DFT results

A neutral vacancy on the Pd sublattice (14-fold site) in LaPd₈Cu₄ (space group C2/m) (26-atom cell, from the pure elements) was studied in r2SCAN+SOC (remark: doubtful: it includes the strain energy of another functional's geometry), where its E_form equals 1.39 eV.

β-diniobium carbide was studied in rev-vdW-DF2 (remark: doubtful: it includes the strain energy of another functional's geometry), where its enthalpy of formation equals -0.56 eV per atom. Measurements on Nb2C (phase not stated) find a formation enthalpy of -0.65641 eV/atom (298 K).

Within r2SCAN, Hf₄AlP (space group P4/mcc) is found to have a theoretical band-gap energy of 0.00 eV.

Within PET-OMat-S (machine-learned potential), a (110)-oriented Fe₈Ni surface (space group I4/mmm) (11.9 Å film) is found to have a surface energy σ of 2.52 J/m2.

CdZnS₂ (space group I4̄2d) was studied in PBEsol, where its theoretical band-gap energy equals 1.41 eV.

Within HSE06, Ba₂LaTaO₆ (space group R3̄) is found to have a theoretical widest band gap in the vicinity of the Fermi level of 5.176 eV and a theoretical electronic gap between occupied and empty levels of 5.176 eV.

Within LDA, Ge on the Ga site (next to 8 Ga, 2 La and 2 Sc) in LaScGa₆ (space group P4/mmm) (1 in 24) is found to have an electronic density of states near the Fermi level (within about 0.4 eV) of 0.432 states/eV per atom.

Within r2SCAN, a neutral P interstitial in AsP3 (space group R3) (36-atom cell, P-rich) is found to have an E_form of 2.24 eV.

Mn on the Ge site (site 2 of 3) in calcium metagermanate wollastonite (space group P1̄) (1 in 6) was studied in LDA, where its M_tot per cell equals 3 μB and its highest spin magnetic moment among all atomic sites equals 2.700 μB.

tantalum disulfide (space group R3̄m) was studied in rVV10, where its volume equals 20.3 Å³ per atom. Experiment gives TaS2 (Fmm2) a volume of 35.06 Å³/atom (diffraction).

Within r2SCAN+SOC, a (001)-oriented Hf₂Zr₃N₅ surface (space group I4/mmm) (11.3 Å film) (remark: doubtful: it includes the strain energy of another functional's geometry) is found to have a surface energy σ of 1.64 J/m2.

InGaAl4P6 (space group P1) was studied in PET-OMAD-S (machine-learned potential), where its enthalpy of formation equals -0.47 eV per atom.

Within r2SCAN, the (010) surface of ScNbP (space group Pnma) (3.5 Å film) is found to have a surface energy σ of 1.93 J/m2.

Within PBEsol, a thin (100)-oriented layer of Zr₂Ge (about 8 Å thick, with Sn for the outermost Ge) is found to have a theoretical band-gap energy of 0.00 eV.

Within HSE06, a (110) film of Rh8Pt (about 11 Å thick ({100} on the underlying cubic axes), with Ir for the outermost Rh) is found to have a theoretical band-gap energy of 0.00 eV.

Li on the Pd site in Pd₂AuAl (space group P4/mmm) (1 in 16) was studied in r2SCAN, where its electronic density of states near the Fermi level (within about 0.4 eV) equals 0.305 states/eV per atom.

Within SevenNet-l3i5 (machine-learned potential), PtAuGa₂ (space group Pmc2₁) is found to have a B_0 of 101 GPa.

Within r2SCAN, V substituting for Ti in Ti2Nb3Ge3 (space group P63/mcm) (1 in 8) (remark: doubtful: the cells may differ in a second way, such as a distortion that only some of them made, so their differences needn't come from the stated change) is found to have a length of lattice vector c of 5.166 Å and a change in average atomic volume of -0.486 %.

a (101̄0)-oriented Hf₃AuCu₂Zn₃ surface (space group P6̄2m) (6.0 Å film) was studied in BEEF-vdW, where its workfunction equals 4.01 eV.

A neutral vacancy on the Hf sublattice in HfOsAs (space group P31m) (27-atom cell, from the pure elements) was studied in PBEsol, where its E_form equals 1.74 eV.

Within HSE06, Cl on the S site in Cu₂ZnSnSSe₃ (space group P1) (1 in 4) (remark: doubtful) is found to have a theoretical widest band gap in the vicinity of the Fermi level of 0.362 eV. Experiment gives Cu2ZnSn(S0.25Se0.75)4 (alloy, kesterite, I-4) an optical gap of 1.1 eV (film, solar cell absorber, S/(S+Se) ratio by EDS, external quantum efficiency).

Within r2SCAN, a (112̄0)-oriented SrLaIr₂Ga₂ surface (space group P3̄m1) (8.6 Å film) is found to have a surface energy σ of 1.06 J/m2.

Within optB88-vdW, a (100)-oriented SrFeB surface (space group P4/nmm) (9.2 Å film) is found to have a workfunction of 2.54 eV.

Within PBEsol, neutral H at an interstitial site in CaY₂Ag₆ (space group P6/mmm) (27-atom cell) is found to have an electronic density of states near the Fermi level (within about 0.4 eV) of 0.557 states/eV per atom.

Within r2SCAN+SOC, scandium monotelluride (space group P4/nmm) is found to have an electronic density of states near the Fermi level (within about 0.2 eV) of 0.606 states/eV per atom and an average Fermi velocity of 3.863 10⁵ m/s.

Within mTASK, a (100)-oriented UCuBi₂ surface (space group P4/nmm) (6.8 Å film) (remark: not the ground state) is found to have a workfunction of 3.47 eV.

Within PBEsol, Sr substituting for Y in Y2Mo2O7 (space group Fd-3m) (1 in 8) is found to have a substitution energy E_sub of 1.06 eV.

Within PBEsol, Ag substituting for Pt (site 3 of 3) in IrPt3Si4 (space group Pm) (8.33% Ag) is found to have an electronic density of states near the Fermi level (within about 0.4 eV) of 0.229 states/eV per atom.

Within r2SCAN0, CuMoO4-III (space group P-1) (remark: not the ground state) is found to have a theoretical widest band gap in the vicinity of the Fermi level of 4.077 eV, a theoretical electronic gap between occupied and empty levels of 4.077 eV and a highest spin magnetic moment among all atomic sites of 0.811 μB.

Ni on the Au site in Au₂Zn₃ (space group P3̄m1) (1 in 18) was studied in PBEsol, where its electronic density of states near the Fermi level (within about 0.4 eV) equals 0.347 states/eV per atom.

Within SOGGA, a (112̄0)-oriented RhPtCu₂ surface (space group R3m) (8.0 Å film) (remark: doubtful) is found to have an electronic density of states near the Fermi level (within about 0.2 eV) of 1.289 states/eV per atom.

Within HSE06, a (010) film of Ru3Ga2Al (about 13 Å thick ({110} on the underlying cubic axes), with Ge for the outermost Ga) is found to have a workfunction of 4.64 eV.